Calculated properties

crystal; space group; case; method; remark; result; experiment
24R-zinc sulfide; R3m, rhombohedral; ε_[0001] = -1%, uniaxial; CHGNet 0.3.0+D3(BJ) (machine-learned potential); -; volume per atom 19.5 Å3/atom; unstrained ZnS (8-layer polytype, P63mc): volume = 19.71 Å³/atom (diffraction)
Sn₄CuAu₃; P2/m, monoclinic; -; PBE; -; "unit-cell parameter a 5.510 angstrom; b-axis lattice constant 4.361 angstrom; cell length c 7.570 angstrom; mass density 10.31 g/cm^3; average nearest-neighbor distance 2.775 angstrom; angle between the a and c axes of the conventional cell 90.36 deg"; -
ordered Hf₀.₅Ti₀.₅O₂; C2/m, monoclinic; uniaxial strain ∥ [010]: +3%, transverse dimensions constant; PBE; -; electron band mass 0.88 m_e; -
ordered Mg₀.₅Cd₀.₅Se; P6₃mc, hexagonal; fixed MgZnSe₂ cell; PET-MAD-S 1.6 (machine-learned potential); without LO-TO splitting; highest-frequency Γ mode without LO–TO splitting 366 cm⁻¹; -
CdGaInO₄; R3m, rhombohedral; fixed InGaZnO₄ cell; PBEsol; -; "average nearest-neighbor distance 1.968 angstrom; Cd-site bond length averaged over the 4 nearest neighbours 2.090 angstrom"; -
ordered Ge₀.₂Si₀.₈C; P3m1, trigonal; -; PET-MAD-S 1.6 (machine-learned potential); -; volume per atom 10.7 Å3/atom; -
ordered KCl₀.₆Br₀.₄; R3̄m, rhombohedral; shear strain of +1.2% between the [0001] and [112̄0] directions; PBEsol; -; "direction-averaged hole mass m_h (harmonic mean) 2.314 m_e; energy difference ΔE with respect to the unstrained lattice 0.193 meV atom⁻¹; shear component of the stress tensor 0.163 GPa"; -
Nb₂HfN₃; C2/m, monoclinic; fixed TaNb₂N₃ cell; PBE; -; DOS within ~0.4 eV of E_F 0.324 states/eV per atom; -
GaAlIn₂N₄; Cm, monoclinic; -; PBE+D3; -; theoretical band gap 0.86 eV; -
BaCaNb2O6; P4mm; -; SCAN; -; DOS within ~0.2 eV of E_F 0.254 states/eV per atom; -
InP (indium phosphide); -; -; PBE; -; "unit-cell parameter a 5.959 angstrom; mass density 4.576 g/cm^3; average nearest-neighbor distance 2.580 angstrom; minimum distance from In to any other atom 2.580 angstrom"; a = 5.86 Å (zinc blende, powder XRD), density = 4.78 g/cm³ (zincblende)
Cs₂PdCl₄ (cesium tetrachloropalladate(II)); P4/mmm, tetragonal; -; MACE-MPA-0 (machine-learned potential); without LO-TO splitting; highest-frequency Γ mode without LO–TO splitting 311 cm⁻¹; -
Mo4SSeTe6; P3m1; +2% biaxial strain in the (10-10) plane; rev-vdW-DF2; -; "energy difference ΔE with respect to the unstrained lattice 5.035 meV atom⁻¹; ⟨σ_∥⟩ (tension positive) 1.709 GPa"; -
CdCl₂ (cadmium chloride); R3̄m, rhombohedral; under biaxial strain of +2% in the (0001) plane, other dimensions fixed; PBE+D3(BJ); without LO-TO splitting; highest-frequency Γ mode without LO–TO splitting 213 cm⁻¹; -
β-tridymite SiO2; P63/mmc; -; r2SCAN; -; theoretical band gap 6.05 eV; SiO2 (phase not stated): band gap = 8.8 eV (approximate value)
HfSSe; P3̄m1, trigonal; at 8 GPa; PBE+D3(BJ); -; volume per atom 19.8 Å3/atom; -
NbV₂TiO₈; Immm, orthorhombic; shear strain of +2.25% between the [100] and [001] directions; RPBE; -; magnetization M 0.25 Bohr magnetons per atom; -
AlZnMn₂; P4/mmm, tetragonal; -; PET-OMat-S (machine-learned potential); -; volume per atom 13.3 Å3/atom; -
Sn3SSe2; Cmmm; +1.2% shear strain between [100] and [001]; PBEsol; -; "average nearest-neighbor distance 2.919 angstrom; shortest Se–neighbor distance in the first coordination shell 2.938 angstrom; maximum distance from Se to its first-shell neighbors 3.023 angstrom"; -
Sn₃CuO₄; Pmm2, orthorhombic; at 4.5 GPa; PBEsol+D3; -; magnetization M 0.00 Bohr magnetons per atom; -
FeNiB2; Amm2; -; PW91; -; magnetization M 0.25 Bohr magnetons per atom; -
MnNiZn2Te4; Pmm2; +2% biaxial strain in the (001) plane, other dimensions held; PBEsol; doubtful: the k-mesh, or the interpolation on it, may be too coarse; magnetization M 0.41 Bohr magnetons per atom; -
CuPtCo; P3m1, trigonal; biaxial ε_∥ = +4.5%, (0001) plane; EAM (force field); -; volume per atom 13.0 Å3/atom; -
VTi₃O₈; Immm, orthorhombic; ε_[010] = -1%, uniaxial; PBE; -; "unit-cell parameter a 5.913 angstrom; b-axis lattice constant 6.466 angstrom; cell length c 6.554 angstrom; mass density 4.274 g/cm^3; average nearest-neighbor distance 1.942 angstrom; shortest O–neighbor distance in the first coordination shell 1.932 angstrom"; -
Ru₆MoTi; P6̄m2, hexagonal; biaxial ε_∥ = +0.8%, (112̄0) plane; PET-MAD-S 1.6 (machine-learned potential); -; "energy difference ΔE with respect to the unstrained lattice 1.869 meV atom⁻¹; ⟨σ_∥⟩ (tension positive) 2.592 GPa"; -
Ti3V2N5; Immm; -1% uniaxial strain along [100]; r2SCAN; -; "maximum distance from V to its first-shell neighbors 2.098 angstrom; average Poisson strain 0.268 %"; -
ZrHfPbBaO₆; Pmmm, orthorhombic; uniaxial strain ∥ [010]: +2%, transverse dimensions constant; rSCAN; doubtful; electron band mass 0.72 m_e; -
Cr₂BaSb₂S; P4/mmm, tetragonal; fixed BaTi₂Sb₂S cell; PBEsol; -; "average nearest-neighbor distance 2.665 angstrom; Cr-site bond length averaged over the 2 nearest neighbours 2.341 angstrom"; -
Pt4GeSi3; Pm; -0.5% biaxial strain in the (010) plane; PBEsol; -; "maximum distance from Ge to its first-shell neighbors 2.909 angstrom; strain component in the direction normal to (010) 0.656 %"; -
IrHfSi; P6̄2m, hexagonal; -; PET-OMat-S (machine-learned potential); -; volume per atom 15.8 Å3/atom; -
MoGeSi; I4mm, tetragonal; ε_[110] = +1.5%, uniaxial; PET-OMAD-S (machine-learned potential); -; "energy difference ΔE with respect to the unstrained lattice 3.434 meV atom⁻¹; tension-positive uniaxial stress 5.170 GPa"; -
antiperovskite Cr3GaN; Pm-3m; -1.2% biaxial strain in the (001) plane; PBEsol; -; theoretical band gap 0.00 eV; -